Q: What does PBEsol give for BiMgCs in #129?
A: The cell volume per atom is 37 Å³ per atom.

Task: estimate the B3PW91 result for In2AlGaSbAs3 in Cm.
Answer: calculated minimum direct band gap 1.064 eV

Q: What does r2SCAN give for La6Sb2Bi3As in C2?
A: The cell volume per atom is 35 Å³ per atom.

Task: estimate the HSE06 result for Lu2Si2O7 in C2/m (at 12 GPa).
Answer: calculated minimum direct band gap 6.710 eV
Experimentally, Lu2Si2O7 (C2/m) at ambient pressure has an optical gap of 7.15 eV (10 K, exciton peak in synchrotron VUV luminescence excitation).